DFT (r2SCAN) run on AgCCu (P2/m) finished: volume per atom = 13 A^3/atom
DFT (r2SCAN) run on Ir3Pt3Zr2 (P4mm) finished: volume per atom = 16 A^3/atom
r²SCANh run on AlH4Li (Pnc2) finished: volume per atom = 8 A^3/atom [experiment: AlH4Li (P21/c): volume 11.47 Å³/atom (diffraction)]
r²SCAN+rVV10 run on Se2Te3Zn5 (P21) finished: volume per atom = 26 A^3/atom
r²SCAN+rVV10 run on PbSnTe3Yb (P3m1) finished: volume per atom = 33 A^3/atom
DFT (r2SCAN) run on CsGeI3 (R3m) finished: volume per atom = 45 A^3/atom [experiment: volume 42.79 Å³/atom (293 K, diffraction)]
r²SCAN+U+rVV10 run on BiCuNi2O6 (Pnnm) finished: volume per atom = 11 A^3/atom
DFT (r2SCAN) run on Ge5SiSn (P-1) finished: volume per atom = 24 A^3/atom
r²SCAN+rVV10 run on O7Ti2W (P21/c) finished: volume per atom = 11 A^3/atom
r²SCAN+rVV10 run on P4Pt3 (P21/c), without spin polarization finished: volume per atom = 16 A^3/atom
hybrid DFT (HSE06) run on CoN4Sc2V (P-1) finished: volume per atom = 10 A^3/atom
DFT (r2SCAN) run on GeNb3V2 (P42/mmc) finished: volume per atom = 16 A^3/atom
hybrid DFT (HSE06) run on IrLaO5Y (C2/m) finished: volume per atom = 14 A^3/atom
DFT (r2SCAN) run on Mg2O3Sr (Immm) finished: volume per atom = 12 A^3/atom
DFT (r2SCAN) run on InN2Ti (P3) finished: volume per atom = 13 A^3/atom
DFT (r2SCAN) run on BrCa10ClCs4F22 (Amm2), without spin polarization finished: volume per atom = 18 A^3/atom
DFT (r2SCAN) run on CNRe2W (R3m) finished: volume per atom = 11 A^3/atom
DFT (r2SCAN) run on NbSiO4 (P21) finished: volume per atom = 13 A^3/atom
DFT (r2SCAN) run on CCr6 (C2/m) finished: volume per atom = 10 A^3/atom
hybrid DFT (HSE06) run on Bi2HfNpO12Pa2 (Cm) finished: volume per atom = 13 A^3/atom
r²SCAN+rVV10 run on AsBMg4Se4 (Cmc21) finished: volume per atom = 19 A^3/atom
DFT (r2SCAN) run on W3Ni (P21/m) finished: volume per atom = 15 A^3/atom
DFT (r2SCAN) run on Cl3Rb4Si (I-43m) finished: volume per atom = 36 A^3/atom
r²SCAN+rVV10 run on GeMgP4Sc2 (Pc) finished: volume per atom = 20 A^3/atom